Simulation summary

| crystal | space group | theory | V/N [Å³/atom] | experiment |
|---|---|---|---|---|
| triclinic C16H8Cl3Cu2N4S4Se4 | P-1 | r²SCAN+rVV10 | 14.2 | volume 14.61 Å³/atom (293 K, diffraction) |
| tetragonal AlGa4Zn3Ba2 | P-4m2 | r2SCAN meta-GGA | 22.0 | - |
| ZrCu7Ga5 | Imm2 | r2SCAN meta-GGA | 13.6 | - |
| monoclinic Pu2KF8 | C2/m | r²SCAN+U | 15.1 | - |
| Mo3SCl7 | Cm | r²SCAN+U+rVV10 | 23.6 | - |
| monoclinic SnBa2P2 | P21/c | r²SCAN+rVV10 | 31.5 | - |
| Sc2Mg3AgAu2 | P-4m2 | r2SCAN meta-GGA | 18.9 | - |
| orthorhombic Fe2MoB | Cmcm | r2SCAN meta-GGA | 10.7 | - |
| triclinic C13H14N2O2 | P-1 | r²SCAN+rVV10 | 8.8 | - |
| monoclinic ErKP2S7 | P21/c | r2SCAN meta-GGA | 24.1 | - |
| rhombohedral FeBa3O4 | R-3c | r²SCAN+U | 18.8 | - |
| BaSrYBiO6 | F-43m | r2SCAN meta-GGA | 15.6 | - |